compound & space group & system & method & volume per atom [Å^3/atom] & measured \\
\hline
Lu₂TlPb₂ & #139 & - & r2SCAN & 27.7 & - \\
RbVO3 & P21/m & no spin & r²SCAN+U & 18.8 & RbVO3 (Pbcm): volume 17.18 Å³/atom (diffraction) \\
K₂PdAs₂ & #63 & - & PBE & 28.0 & - \\
Na₂InSb & #225 & - & r2SCAN & 26.4 & - \\